crystal; symmetry; system; functional; result; experimental value
L12 Ni3Sn; Pm-3m; +1.6% uniaxial strain along [001]; HISS; volume 12 Å3/atom; unstrained Ni3Sn (Pm-3m): volume = 13.03 Å³/atom (diffraction)
monoclinic CdHgSb4S8; C2/m, #12; -; r2SCAN+D3(BJ); "direction-averaged hole mass m_h (harmonic mean) 0.630 m₀; maximum phonon frequency at Γ (simulation cell) 348.1 cm⁻¹; enthalpy of mixing ΔH_mix from the C2/m end members HgSb2S4 and CdSb2S4 12.35 meV atom⁻¹"; -
monoclinic Ca4Pd4ZnHg; C2/m, #12; -; hybrid DFT (HSE06); electronic DOS in a window of about ±0.2 eV centered on the Fermi energy 0.353 states/eV per atom; -
monoclinic KRbAl2S4; Pm, #6; -; DFT (LDA); effective mass of electrons 0.35 m₀; -